Calculated properties

Cd4SSe3 in Pmn21 by Stillinger-Weber (force field) => average volume per atom 26.9 Å3/atom
FeNb$_{2}$ in I4/mcm, tetragonal by MACE-MPA-0 (machine-learned potential) => average volume per atom 15.8 Å3/atom
Ga$_{2}$NAs in P3m1, trigonal, biaxially strained by +0.5% in the (11-20) plane by HSE06 => average volume per atom 16.7 Å3/atom
Ta$_{3}$TiSi$_{2}$ in Fmm2, orthorhombic by r²SCAN+SOC => average volume per atom 15.8 Å3/atom
Ga$_{2}$Se$_{3}$ in I4$_{1}$md, tetragonal by LDA => average volume per atom 27.0 Å3/atom; vs measured: Ga2Se3 (Cc): volume 24.56 Å³/atom (diffraction)
Al$_{2}$ScN$_{3}$ in I-4m2, tetragonal, +1% [001] uniaxial strain by BEEF-vdW => average volume per atom 12.0 Å3/atom
Ag$_{4}$Rh in I4/m, tetragonal by PBEsol => average volume per atom 15.9 Å3/atom
TaCu3 in P4/mmm by r2SCAN => average volume per atom 13.2 Å3/atom
Na$_{3}$BrI$_{2}$ in I4/mmm, tetragonal by r2SCAN => average volume per atom 31.4 Å3/atom
CuZnBa$_{2}$ in P4/mmm, tetragonal by r2SCAN => average volume per atom 32.2 Å3/atom
ordered Cs$_{0.5}$Rb$_{0.5}$ZnI$_{3}$ in Cm, monoclinic by r2SCAN => average volume per atom 44.7 Å3/atom
NbW$_{2}$TiSi$_{4}$ in Pmm2, orthorhombic by PET-OMat-S (machine-learned potential) => average volume per atom 15.2 Å3/atom
PdPtHf$_{2}$ in Cmmm, orthorhombic by r2SCAN => average volume per atom 18.0 Å3/atom
ordered In$_{0.5}$Ga$_{0.5}$BN$_{2}$ in I-42m, tetragonal, -1.6% [001] uniaxial strain by PET-OMat-S (machine-learned potential) => average volume per atom 9.3 Å3/atom
ordered Mg$_{0.5}$Cd$_{0.5}$SnP$_{2}$ in I-4, tetragonal by PBEsol => average volume per atom 24.9 Å3/atom
AlIn$_{2}$As$_{2}$Sb in I-4m2, tetragonal by PBEsol => average volume per atom 28.2 Å3/atom
BiGaMg$_{2}$O$_{6}$ in R3, rhombohedral by r2SCAN => average volume per atom 10.9 Å3/atom
Ru3PtNi2 in P3m1 by PET-OMat-S (machine-learned potential) => average volume per atom 13.3 Å3/atom
Ga$_{3}$PtCo$_{2}$ in P4/mmm, tetragonal by r2SCAN => average volume per atom 12.6 Å3/atom
CaZnTe2 in P-31m by r²SCAN+SOC => average volume per atom 28.5 Å3/atom
RhMoV$_{6}$ in Cmmm, orthorhombic by LDA => average volume per atom 12.9 Å3/atom
ordered Sn$_{0.2}$Ge$_{0.2}$Si$_{0.6}$ in R3m, rhombohedral by PET-OMat-S (machine-learned potential) => average volume per atom 23.9 Å3/atom
Cs$_{2}$H$_{2}$FI$_{3}$ in Fmm2, orthorhombic by ωB97X => average volume per atom 39.4 Å3/atom
ordered AgIn$_{0.5}$Ga$_{0.5}$Se$_{2}$ in I-4, tetragonal by r2SCAN => average volume per atom 26.5 Å3/atom
In3Al3NP5 in P3m1, +0.5% uniaxial strain along [1-100] by CHGNet 0.3.0 (machine-learned potential) => average volume per atom 21.5 Å3/atom
Sc$_{6}$P$_{3}$TeSe$_{2}$ in C2/m, monoclinic by PBEsol => average volume per atom 19.7 Å3/atom
CuTiZr in P4/nmm, tetragonal by vdW-DF2 => average volume per atom 18.2 Å3/atom
Zn$_{3}$Te$_{2}$Se in Immm, orthorhombic by SevenNet-l3i5 (machine-learned potential) => average volume per atom 22.5 Å3/atom
RuPt2 in Cmcm by r²SCAN+SOC => average volume per atom 14.7 Å3/atom
PdRb$_{2}$H$_{2}$ in I4/mmm, tetragonal by r²SCAN+D3(BJ) => average volume per atom 22.8 Å3/atom
Al$_{2}$IrV in P4/mmm, tetragonal by SCAN => average volume per atom 13.7 Å3/atom
Fe$_{2}$C in I4/mcm, tetragonal by SevenNet-l3i5 (machine-learned potential) => average volume per atom 8.7 Å3/atom